Experimentally, Ge1 Se1 (gamma, hexagonal layered, P63mc) has a highest zone-centre phonon of 269 cm⁻¹ (Raman spectroscopy). When Ge1 Se1 (Cmcm, orthorhombic) is calculated with rVV10 (remark: without LO-TO splitting), the highest phonon wavenumber at q = 0 (without LO–TO splitting) is 289 cm⁻¹.